DFT results

r2SCAN run on InAgSeTe (R3m), (0001) in-plane biaxial strain of +2.4% finished: volume = 32.1 Å³ per atom
r2SCAN run on PbO2 (Pnma) finished: lattice constant a = 8.099 Å, lattice constant b = 3.522 Å, lattice constant c = 5.643 Å, density = 9.871 g/cm³, mean distance to the nearest neighbour = 2.216 Å [observed: PbO2 (phase not stated): density 9375 kg/m³ (tetragonal)]
PET-OMat-S (machine-learned potential) run on Ti3CrTe6 (R-3) finished: lowest optical phonon at the zone centre (negative if imaginary) = 65.30 cm⁻¹
MACE-MPA-0 (machine-learned potential) run on Ga2B5N6P (R3m) finished: volume = 8.1 Å³ per atom
HSE06 run on Ba2BiTaO6 (R-3) finished: theoretical band gap = 3.60 eV [observed: Ba2BiTaO6 (R-3): band gap 3.2 eV (film, 40 nm, optical absorption)]
PET-MAD-S 1.6 (machine-learned potential) run on Bi3O4At (P4/mmm) finished: lowest optical phonon at the zone centre (negative if imaginary) = 43.95 cm⁻¹
HSE06 run on AlZnNi4Ti2 (P-3m1), uniaxially strained by -2.4% along [1-100] finished: volume = 12.9 Å³ per atom
r2SCAN run on SnFeBiSrO6 (R3) (remark: not the ground state) finished: elastic constant C44 = 68.99 GPa, largest spin moment on one atom = 4.061 μB, Poisson's ratio (Hill average) = 0.296, longitudinal speed of sound in a polycrystal = 5.638 km/s, transverse speed of sound in a polycrystal = 3.032 km/s, elastic Debye temperature = 429.5 K
LDA run on Zr2Mn2CSi2 (I4/mmm) finished: volume = 13.4 Å³ per atom
r2SCAN run on Fe3Si (Fm-3m), +2.4% uniaxial strain along [001] finished: net moment = 1.72 μB per atom [observed: unstrained Fe3Si (D0_3, Fm-3m): saturation moment per atom 1.27 μB (6.5 K, bulk, prepared at 800 C)]
PBEsol run on Co2Sc2Ge3 (Cmcm) finished: energy of formation = -0.67 eV per atom
PBEsol run on TaTiSi (P-62m) finished: energy of formation = -0.67 eV per atom
LDA run on Pb2Zr3O8 (C2/m) finished: theoretical smallest direct gap = 3.213 eV
MS-PBEl run on Ti6Cr5Al (Immm) finished: density of states within about 0.4 eV of the Fermi level = 1.031 states/eV per atom, spin polarisation near the Fermi level = -55.00 %, largest spin moment on one atom = 1.969 μB
HISS run on AlPd7 (P-1) finished: density of states within about 0.2 eV of the Fermi level = 0.732 states/eV per atom
PET-MAD-S 1.6+D3(BJ) (machine-learned potential) run on TaYO4 (Cmc2_1), uniaxially strained by -3% along [001] finished: volume = 12.8 Å³ per atom [observed: unstrained TaYO4 (P2/c): volume 12.21 Å³/atom (diffraction)]
MVS run on C49 ZrSi2, uniaxially strained by +2.25% along [100] finished: reflectance at 589 nm = 52.25 %, refractive index at 589 nm = 4.038, extinction coefficient at 589 nm = 2.906, refractive index at 193 nm = 1.926, extinction coefficient at 193 nm = 2.787 [observed: unstrained ZrSi2 (Cmcm): refractive index 3.544]
SevenNet-0 (machine-learned potential) run on NaHF2 (R-3m) finished: elastic constant C44 = 6.47 GPa, Poisson's ratio (Hill average) = 0.354, longitudinal speed of sound in a polycrystal = 4.787 km/s, transverse speed of sound in a polycrystal = 2.275 km/s, elastic Debye temperature = 329.9 K
OFR2 run on CrZr6Sb2 (P-62m) finished: density of states within about 0.2 eV of the Fermi level = 0.903 states/eV per atom
r2SCAN run on InCa2 (Pnma), (001) in-plane biaxial strain of +1% finished: volume = 32.7 Å³ per atom [observed: unstrained InCa2 (Pnma): volume 32.53 Å³/atom (diffraction)]
r2SCAN run on CsRbPdSi2 (P3m1) finished: volume = 43.1 Å³ per atom
PBEsol run on Hg3BeS4 (P-43m), (001) in-plane biaxial strain of +1.2% finished: mean electron mass = 0.08 electron masses
r2SCAN run on Ni3Al2 (P4/mbm), at 6 GPa finished: lattice constant a = 6.598 Å, lattice constant c = 2.658 Å, density = 6.603 g/cm³, mean distance to the nearest neighbour = 2.349 Å, mean distance from the Al site to its first shell of neighbours = 2.310 Å
HSE06 run on LuSiO (R-3m), shear strain of +2.25% between the [11-20] and [1-100] directions finished: mean electron mass = 0.26 electron masses